Computed values

Rb₂SmScTe₄ (space group No. 166) was studied in r²SCAN+rVV10, where its density equals 5.04 g/cm³.
Within r²SCAN, Ag2O2(CO3) (space group Imm2) is found to have a magnetic moment of 0.00 μB per atom.
SrMg4PbSb2 (space group R-3m) was studied in r²SCAN, where its formation energy equals -0.65 eV per atom.
Within r²SCAN, Sr₂MnGe₂O₇ (space group No. 113) is found to have a density of 4.44 g/cm³, an energy above competing phases of 2 meV/atom and a cohesive energy of 5.29 eV/atom.
Within PBE, CsK₂Bi (space group No. 225) is found to have a magnetic moment of 0.00 μB per atom.
K3TcO2(CN)4 (space group P-1) was studied in r²SCAN, where its volume equals 19.1 Å³ per atom. Experiment gives K3TcO2(CN)4 (P-1) a volume of 18.93 Å³/atom (90 K, diffraction).
vanadium antimonate (space group No. 109) (start: HSE06) was studied in spin-polarised G₀W₀@HSE06, where its margin from the conduction edge up to the lowest empty d level by G0W0 from HSE06 equals 1.09 eV.
Within r²SCAN+U, Mg₂FeTaO₆ (space group No. 146) is found to have a volume of 10.6 Å³ per atom.
IrTeBr (space group No. 160) was studied in r²SCAN+rVV10, where its calculated band gap equals 1.37 eV.
Cu₂CoO₃ (space group No. 59) was studied in PBE+U, where its largest atomic moment equals 2.52 μB, its magnetisation equals 0.00 T and its lead of parallel spins over the best other order equals -73 meV per magnetic atom.
TlAg2CuTe2 (space group C2/m) was studied in r²SCAN+rVV10, where its density equals 8.08 g/cm³ and its cohesive energy equals 3.11 eV/atom.
CsPdF₃ (space group No. 194) was studied in HSE06, where its calculated least direct gap equals 3.80 eV and its density equals 5.50 g/cm³.